DFT results

At the BEEF-vdW level, the (10-11) facet of Pt-Zn compound Pt3Zn2 [R-3m, rhombohedral] (7.3-Å-thick slab) shows a work function of 5.1 eV.
According to DFT-r2SCAN, Pt_{Si} in C40 chromium disilicide [P6_222, hexagonal] (substitution level 1/18) (remark: doubtful) has a net spin magnetisation per cell of 2 μ_B and a largest single-site spin moment (m_max) of 0.548 μ_B.
At the r²SCAN+rVV10 level, neutral V_{W} in niobium tungsten rhenium selenide NbW2ReSe8 [Imm2, orthorhombic] (24-site supercell, all Δμ = 0 relative to the elemental phases) (remark: doubtful: it includes the strain energy of another functional's geometry) shows an E_f of 4.7 eV.
According to DFT-PBEsol, zinc germanium diphosphide [C2, monoclinic] has a mean atomic volume of 20 Å3/atom. Experiment gives ZnGeP2 (I-42d) a volume of 20.05 Å³/atom (diffraction).